Computed values

Task: estimate the PET-OMat-S (machine-learned potential) result for ordered In0.75Ga0.25As0.5Sb0.5 (space group Cm) (under biaxial strain of -1.2% in the (010) plane).
Answer: volume 31 Å³/atom

Task: estimate the r2SCAN result for YNbO4 (space group P-4m2).
Answer: lowest optical phonon at the zone centre (negative if imaginary) -205.5 cm⁻¹

Q: What does PW91 give for a sheet of ScBiSe2Te?
A: The computed smallest direct gap is 0.791 eV.

Task: estimate the PET-OMat-S+D3(BJ) (machine-learned potential) result for W2MoS4Se2 (space group P3m1).
Answer: volume 18 Å³/atom

Q: What does PBE give for NaLaHf2O6 (space group P4/mmm) (3 GPa)?
A: The volume is 14 Å³/atom.

Task: estimate the r2SCAN result for NaTi2V3O8 (space group Cm).
Answer: magnetic moment 0.1 μB/atom

Task: estimate the r2SCAN result for NiSi (space group Pmmn) (-4.5% strain applied along the [001] axis).
Answer: lattice constant a 3.087 Å, lattice constant b 3.248 Å, lattice constant c 4.454 Å, density 6.455 g/cm³, mean distance to the nearest neighbour 2.219 Å and shortest distance from Si to its first shell of neighbours 2.219 Å
In experiments on NiSi (Pmmn), a = 3.021 Å (synchrotron powder XRD, on the paper's own axes). In experiments on unstrained NiSi (B31 (MnP type), Pnma), the density is 5.86 g/cm³.

Task: estimate the rev-vdW-DF2 result for ordered SnS0.25Se0.5Te0.25 (space group Pmmm) (applied [001]–[010] shear of +4.5%).
Answer: computed band gap 0.0 eV